Calculated properties

## LiAlSiO4 (space group Imma, no. 74)
r²SCAN results
calculated VBM–CBM gap: 6.5 eV

## SiC: 4H-SiC with 1 B, 2 C and 1 N added, and 1 Si removed, in charge state +1, structure 8b9081
Our DFT code (PBEsol) results
energy relative to the starting structure: -1.43 eV

## SrCu4Sn2 (space group I4/mcm, no. 140)
GGA-PBE results
magnetic moment per atom: 0.0 μ_B/atom

## Ba2CuO2I (space group C2/m, no. 12), (0 0 1) surface, alternative termination
r²SCAN+rVV10 results
remark: may be polar
γ_surf: 0.7 J/m2

## GaSc[Ir(CN)6]2
Our DFT code (PBE-D3) results
bulk modulus of elasticity: 40.1 GPa
E_bind(H2O): 31.9 kJ mol⁻¹
density: 2.34 g/cm^3

## MgSiO3 (space group Pbcn), interstitial He
r²SCAN results
binding energy for single-He insertion: -0.91 eV
volume change on inserting one He atom: 4.4 Å3
change in total magnetization of the cell upon insertion of one He atom: 0.00 μ_B

## WSeBr (space group F-43m, no. 216)
r²SCAN+rVV10 results
calculated VBM–CBM gap: 1.2 eV

## tantalum-doped WSe2 with a dopant concentration of 10^20.7 cm⁻³, grown at 1100 °C with anion share 0.35 and a hydrogen partial pressure of 10^0 bar
VASP (PBEsol with hybrid band edges) results
log10 p (cm^-3): 20.66
acceptor level measured from the valence-band edge: 0.158 eV
log₁₀(solubility/cm⁻³): 20.92
supersaturation of the dopant: -0.120 eV

## Si2N3H (space group Cmc21), (010) surface
r²SCAN+rVV10 results
γ_surf: 2.1 J/m2

## TlAlO2 (space group R32, no. 155)
HSE results
V/N: 15 Å3/atom
experiment: TlAlO2 (R-3m): volume 14.90 Å³/atom (diffraction)

## BiI3 (space group P-31m, no. 162)
HSE06+D3 results
calculated minimum direct band gap: 2.77 eV
density: 6.08 g/cm^3
signed distance to the hull of all other phases (positive above): -142 meV/atom
experiment: BiI3 (R-3): smallest direct gap 1.96 eV (single crystal, spectroscopic ellipsometry); BiI3 (trigonal, D0_5 type, R-3): density 5.778 g/cm³

## BaZrGe3O9 (space group P-6c2, no. 188)
r²SCAN results
calculated VBM–CBM gap: 4.5 eV

## ScCuGe (space group P-62m, no. 189), (20-21) surface
r²SCAN results
γ_surf: 1.5 J/m2

## Na2SnS3 (space group C2/m, no. 12)
r²SCAN+rVV10 results
heat of formation: -1.1 eV/atom

## Mg2Pt2SnSi (space group P21/m)
r²SCAN results
magnetic moment per atom: 0.0 μ_B/atom

## Si: the Si(001) surface with 2 Ge and 3 H added, structure 1edea0
Our DFT code (PBEsol) results
energy relative to the starting structure: 0.70 eV

## SiO2: α-quartz with 2 N, 1 P and 1 H added, and 1 O and 1 Si removed, in charge state +1, structure 0deffc
Our DFT code (PBEsol) results
energy relative to the starting structure: -2.60 eV

## Rb2NaVO4 (space group P21/m, no. 11)
HSE results
calculated minimum direct band gap: 5.75 eV

## La2Os2Br (space group P-6m2)
r²SCAN results
calculated VBM–CBM gap: 0.0 eV

## LiAgO2 (space group I4122, no. 98)
r²SCAN+rVV10 results
heat of formation: -0.9 eV/atom

## YOI (space group P4/nmm, no. 129)
r²SCAN+D4 results
magnetic moment per atom: 0.0 μ_B/atom

## GaAs doped to 10^19.88 cm⁻³ with beryllium, grown at 1000 °C in 10^−1 bar of hydrogen with the anion chemical potential a fraction 0.6 of the way from the anion-poor to the anion-rich limit, and subsequently annealed at 550 °C
VASP (PBEsol) results
log10 p (cm^-3): 19.88
log₁₀ of the concentration of compensating charges in cm⁻³: 15.82
log₁₀(solubility/cm⁻³): 20.94
supersaturation of the dopant: -0.683 eV

## CeTi2Si (space group Cmcm, no. 63)
r²SCAN results
largest site-resolved magnetic moment: 1.10 μ_B
Js: 0.00 T
magnitude of the spin polarisation of the Fermi-level density of states: 0.0 %
energy of the lowest non-ferromagnetic order relative to the ferromagnetic state: -5 meV per magnetic atom

## LiNiF4 (space group C2/m, no. 12)
a learned potential, on slabs that it relaxed and DFT didn't results
⟨γ⟩_Wulff (MLIP-relaxed slabs, not DFT-relaxed): 0.39 J/m2
area fraction of the dominant facet family in the Wulff shape (MLIP-relaxed slabs, no DFT relaxation): 50 %
equilibrium crystal shape (ECS) flatness (slabs relaxed by ML potential, not DFT): 2.54
equilibrium crystal shape (ECS) elongation from MLFF-relaxed slabs without DFT relaxation: 1.14
ECS sphericity from MLFF-relaxed slabs without DFT relaxation: 0.78

## ErNiSi2 (space group Cmcm, no. 63)
r²SCAN results
remark: 4f moments left out
magnetic moment per atom: 0.0 μ_B/atom

## CoS2 (space group P-3m1), (0001) surface, no spin
GGA-PBE results
γ_surf: 0.2 J/m2

## V2O3(SeO4)2 (space group C2/c, no. 15)
r²SCAN results
magnetic moment per atom: 0.0 μ_B/atom

## BaIrBe (space group P4/nmm, no. 129), (0 0 1) surface
r²SCAN+rVV10 results
electron work function: 2.2 eV

## Cs2PbCl6 (space group Fm-3m, no. 225)
r²SCAN+rVV10 results
V/N: 31 Å3/atom
experiment: volume 31.57 Å³/atom (diffraction)

## TlCuSc2Se4 (space group R3m, no. 160)
HSE results
calculated VBM–CBM gap: 1.3 eV

## Ta4WC5 (space group I4/m)
r²SCAN results
magnetic moment per atom: 0.0 μ_B/atom

## BaAu2 (space group P6/mmm, no. 191)
GGA-PBE results
density: 10.10 g/cm^3
signed distance to the hull of all other phases (positive above): -130 meV/atom
cohesive energy (E_coh): 3.42 eV/atom
N(EF): 0.32 per eV per atom